{"formula": "Cu2PtNi", "sg": "R3m", "xc": "DFT (PBEsol)", "calculated energy gap [eV]": 0.0}
{"formula": "Cd8S5Se3", "sg": "Pm", "case": "+0.5% axial strain in the [001] direction", "xc": "HSE06@PBE", "calculated energy gap [eV]": 1.8}
{"formula": "BaAl2HfO6", "sg": "P4/mmm", "case": "in the unit cell of SrAl2HfO6", "xc": "HSE06@PBE", "calculated energy gap [eV]": 3.9}
{"formula": "GaN", "sg": "P-6m2", "xc": "r²SCAN+rVV10", "calculated energy gap [eV]": 1.8, "experiment": "GaN (wurtzite, P63mc): band gap = 3.44 eV (300 K)"}
{"formula": "Sr3HfTi2O9", "sg": "P4/mmm", "xc": "DFT (LDA)", "calculated energy gap [eV]": 1.7}
{"formula": "Hf2GeSiSe2", "sg": "P-4m2", "xc": "hybrid DFT (HSE06)", "calculated energy gap [eV]": 0.0}
{"formula": "ZrNiSi4", "sg": "P2/c", "xc": "DFT (r2SCAN)", "calculated energy gap [eV]": 0.0}
{"formula": "Ni2AsBr", "sg": "P-6m2", "case": "in the unit cell of Ni2PBr", "xc": "hybrid DFT (HSE06)", "calculated energy gap [eV]": 0.0}
{"formula": "PdBr2", "sg": "C2/c", "case": "[001]–[010] shear strain: +3.6%", "xc": "PBE0@PBE", "calculated energy gap [eV]": 2.4}
{"formula": "Ruddlesden-Popper Ba2PbO4", "sg": "I4/mmm", "case": "at 20 GPa", "xc": "HSE06@PBE", "calculated energy gap [eV]": 2.9, "experiment": "Ba2PbO4 (I4/mmm): optical gap = 1.45 eV (from a Tauc plot, at an unstated temperature, by diffuse reflectance, on a powder)"}
{"formula": "Ge2Ga2O5", "sg": "P-3m1", "xc": "HSE06@PBE", "calculated energy gap [eV]": 1.5}
{"formula": "Sc2BiAlO6", "sg": "P-6m2", "xc": "hybrid DFT (HSE06)", "calculated energy gap [eV]": 2.9}
{"formula": "MoTe4Br", "sg": "P-1", "case": "pressure: 1 GPa", "xc": "r²SCAN+D3(BJ)", "calculated energy gap [eV]": 0.9}
{"formula": "Ga4Sn3Pb", "sg": "I-42m", "case": "at 1.5 GPa", "xc": "DFT (PBEsol)", "calculated energy gap [eV]": 0.0}
{"formula": "Mg2SnGeO6", "sg": "R3", "xc": "AM05+U", "calculated energy gap [eV]": 2.6}
{"formula": "Mo3VS5Se3", "sg": "P3m1", "xc": "DFT (PBE)", "calculated energy gap [eV]": 0.0}